Calculated properties

Q: What does DFT-PBEsol give for Co3Ni2Ag (space group #123) (remark: without LO-TO splitting)?
A: The highest Γ-point phonon frequency is 264 cm-1.

Q: What does DFT-r2SCAN give for CuGdOSe (space group #129) (ε_[100] = +1.5%, uniaxial) (remark: without LO-TO splitting)?
A: The highest Γ-point phonon frequency is 497 cm-1.

Q: What does DFT (LDA) give for RhMnTiGe (space group #216) ((001)-plane biaxial strain: +0.8%) (remark: without LO-TO splitting)?
A: The highest Γ-point phonon frequency is 270 cm-1.

Q: What does PBEsol+U give for rhombohedral USrO4 (remark: without LO-TO splitting)?
A: The highest Γ-point phonon frequency is 685 cm-1.

Q: What does DFT-PBEsol give for AuPbBi (space group P3m1) (on the lattice of AuSnBi) (remark: without LO-TO splitting)?
A: The highest Γ-point phonon frequency is 125 cm-1.

Q: What does DFT-PBEsol give for GaCuLa2 (space group #25) (remark: without LO-TO splitting)?
A: The highest Γ-point phonon frequency is 171 cm-1.

Q: What does DFT-PBEsol give for Nb5Ag (space group P4/mmm) (on the lattice of Nb5Cu) (remark: without LO-TO splitting)?
A: The highest Γ-point phonon frequency is 248 cm-1.

Q: What does MACE-MPA-0 (machine-learned potential) give for CrNiF6 (space group #148) (at the lattice parameters of NiMoF6) (remark: without LO-TO splitting)?
A: The highest Γ-point phonon frequency is 549 cm-1.

Q: What does rVV10 give for Zr3S3Se2Te (space group Cm) (+1.5% biaxial strain in the (001) plane) (remark: without LO-TO splitting)?
A: The highest Γ-point phonon frequency is 294 cm-1.

Q: What does SevenNet-0+D3(BJ) (machine-learned potential) give for ZnTe (space group #181) ((11-20)-plane biaxial strain: -2.4%) (remark: without LO-TO splitting)?
A: The highest Γ-point phonon frequency is 193 cm-1.
As measured, unstrained ZnTe (zinc blende, F-43m) has a highest zone-centre phonon of 177 cm⁻¹ (single crystal, 300 K, off-resonance Raman).

Task: estimate the DFT-HSE06 result for Ba2FeAgO6 (space group Fm-3m) (remark: not the ground state; without LO-TO splitting).
Answer: highest Γ-point phonon frequency 443 cm-1

Q: What does PET-MAD-S 1.6 (machine-learned potential) give for InNaS2 (space group #156) (remark: without LO-TO splitting)?
A: The highest Γ-point phonon frequency is 305 cm-1.
In the lab, InNaS2 (rhombohedral layered, R-3m) shows a highest zone-centre phonon of 293 cm⁻¹ (film, 300 K, Raman).